DFT results

Sr4Sb2N, (100) film, about 10 Å thick (on the ordered crystal's own axes), with Bi for the outermost Sb by HSEsol+SOC → computed bandgap 0.00 eV
intermetallic Y₂Cu₃AlGa (Cm, monoclinic) by r2SCAN+SOC → computed bandgap 0.00 eV
intermetallic Au₂Sn (I4/mmm, tetragonal) by HSE06 → computed bandgap 0.00 eV
gallium sulfide GaS (Cm, monoclinic) by TASK → computed bandgap 2.55 eV [experiment: GaS (layered hexagonal, P63/mmc): band gap = 2.52 eV (photoconductivity spectroscopy)]
BaSr2Cu (R-3m) by MS1 → computed bandgap 0.00 eV
MgCN₂(11-20) slab (R-3m, rhombohedral), 9.8 Å film by HSE06 → computed bandgap 4.73 eV
tungsten mercury thallium fluoride WHg₂TlF₆ (Immm, orthorhombic), (001) surface, 9.7 Å film by HISS → computed bandgap 0.00 eV
potassium gold cobalt oxide K₂AuCoO₄ (Amm2, orthorhombic), (010) surface, 11.1 Å film by HISS → computed bandgap 3.75 eV
SiBiTe₃ (P-31m, trigonal) by HSE06+D3 → computed bandgap 1.31 eV [experiment: SiBiTe3 (R-3): band gap = 0.25 eV (infrared absorption edge)]
titanium cobalt silicide TiCoSi₄ (R-3m, rhombohedral), (11-20) surface, 3.6 Å film by PBEsol+DMFT → computed bandgap 0.00 eV
Rb2PdH4 (P42/mnm) by HSE06 → computed bandgap 4.32 eV
MoTlOI₄ (C2, monoclinic), sheet, 1 layer by PBEsol+SOC (remark: not the ground state; doubtful: the gap is so narrow that the bands may be crossed or inverted) → computed bandgap 0.12 eV
HfIrCoAl (F-43m), (110) surface, 6.5 Å film by HSE06 → computed bandgap 0.00 eV
intermetallic ScPdIn₂, (001) film, about 11 Å thick (on the ordered crystal's own axes), with Al for the outermost In by HSE06 → computed bandgap 0.00 eV
molybdenum manganese boride MoMn₂B₄ (Immm, orthorhombic), (100) surface, 4.5 Å film by HSE06 → computed bandgap 0.00 eV
LaBi3In4O12 (Pm) by PBEsol → computed bandgap 2.74 eV
ScZr2Zn6, (10-10) film, about 13 Å thick ({11-20} on the underlying hexagonal axes), with Li for the outermost Zn by HISS → computed bandgap 0.00 eV
Ba₂SiO₂S₂ (P2₁/m, monoclinic) by HSE06 → computed bandgap 4.45 eV
gallium aluminum nitride GaAlN₂ (Pna2₁, orthorhombic), (010) surface, 9.4 Å film by EV93 → computed bandgap 2.62 eV
intermetallic Ba₃Al₂Sn₂, (100) film, about 11 Å thick, with Ga for the outermost Al by rev-vdW-DF2 → computed bandgap 0.00 eV
Cd₂ZnSeTe₂ (I-4m2, tetragonal) by HSEsol → computed bandgap 1.37 eV
intermetallic ZrPd₂Al₅, (100) film, about 10 Å thick (on the ordered crystal's own axes), with Cd for the outermost Al by HISS → computed bandgap 0.00 eV
intermetallic Ca₆Pt₅Ag, (010) film, about 7 Å thick ({110} on the underlying cubic axes), with Mg for the outermost Ca by HSE06 → computed bandgap 0.00 eV
zirconium nickel phosphide ZrNi₄P₂ (P4₂/mnm, tetragonal) by PBEsol+DMFT → computed bandgap 0.00 eV